According to LDA (VWN), rhombohedral Al₂Cu₂Co (R3m) has a near-Fermi-level density of states (DOS, window half-width ≈ 0.2 eV) of 0.688 states/eV per atom, a spin polarization near EF of -36.40 % and a largest local magnetic moment (spin contribution) of 0.849 Bohr magnetons. At the r²SCAN level, orthorhombic WSnO₅ (Pmc2₁) (+1% uniaxial strain parallel to [001]) shows a harmonic mean of the directional hole effective masses of 4.914 m0, an energy relative to the unstrained structure of 0.179 meV/atom and a uniaxial stress (tension positive) of 0.361 GPa. According to PET-OMat-S (machine-learned potential), tetragonal Cu₂CaP₂ (I4/mmm) (remark: without LO-TO splitting) has a highest phonon wavenumber at q = 0 (without LO–TO splitting) of 381 1/cm. According to GGA-PBEsol, matlockite-type BaFI (+0.8% uniaxial strain parallel to [100]) has a lowest optical phonon frequency at Γ (imaginary shown as negative) of 65.74 1/cm, a relative permittivity εr (electronic contribution, averaged over directions) of 3.899 and an orientationally averaged refractive index in the long-wavelength limit of 1.975. As measured, unstrained RuS2 (laurite, Pa-3) has a density of 6.22 g/cm³ (from X-ray cell). According to r²SCAN, pyrite-type RuS2 (Pa-3) (-1.5% biaxial strain in the (001) plane) has a ρ_calc of 6.310 g/cm^3, an average nearest-neighbor distance of 2.219 angstrom, a shortest center-to-vertex distance in the S coordination polyhedron of 2.163 angstrom, a d_max from S to its first coordination shell of 2.357 angstrom and an out-of-plane strain normal to (001) of 0.441 %. According to PBE+U, orthorhombic FeRbSiO₄ (Pna2₁) has a total magnetic moment per atom of 0.0 Bohr magnetons per atom. At the PBE+D3(BJ) level, CaCdBr4 (P2/m) shows an average electron effective mass of 0.37 m0. According to r²SCAN, rhombohedral ordered CdS₀.₆Se₀.₄ (R3m) (ε_biax = +1% in the (0001) plane) (remark: without LO-TO splitting) has a highest phonon wavenumber at q = 0 (without LO–TO splitting) of 287 1/cm. According to PBE+D3(BJ), 1T-HfSe2 (P-3m1) (-2% biaxial strain in the (0001) plane) has a V/N of 23 Å³ per atom. At the GGA-PBEsol level, pyrite-type CdS₂ (+1% uniaxial strain parallel to [111]) shows a static dielectric constant ε0 of 14. At the optB88-vdW level, CrMoN2 (P63/mmc) shows a near-Fermi-level density of states (DOS, window half-width ≈ 0.2 eV) of 0.660 states/eV per atom. As measured, MnSe (F-43m) has a band gap of 3.4 eV (film). At the HSEsol level, MnSe (P63/mmc) (+1% uniaxial strain along [0001]) shows a calculated direct band gap of 2.354 eV and a largest local magnetic moment (spin contribution) of 4.344 Bohr magnetons.